Computed values

- monoclinic NbRh2Al5 in Cm, No. 8: PET-OMAD-S (machine-learned potential) compression modulus 141 GPa
- orthorhombic SrTi2O4 in Cmcm, No. 63: PBEsol volume 11.1 Å³ per atom
- trigonal In3AlNAs3 in P3m1, No. 156, -1.2% (0001) biaxial strain: vdW-DF volume 25.6 Å³ per atom
- Ca2PdAu3In2 in P3m1: r2SCAN volume 21.8 Å³ per atom
- CaPbY4O8 in F-43m: PBEsol formation energy per atom -3.15 eV per atom
- Pd4Ag in R-3m, +1% uniaxial strain along [11-20]: PET-OMAD-S (machine-learned potential) volume 14.9 Å³ per atom
- monoclinic C20H14S2 in P21/c, No. 14, pressurized to 3 GPa: DD-RSH-CAM calculated bandgap 2.13 eV
- hexagonal ZnS in P63mc, No. 186, under uniaxial strain of +1.5% in the [1-100] direction: PBEsol volume 19.3 Å³ per atom [measured: unstrained ZnS (16-layer polytype, P63mc): volume = 19.78 Å³/atom (diffraction)]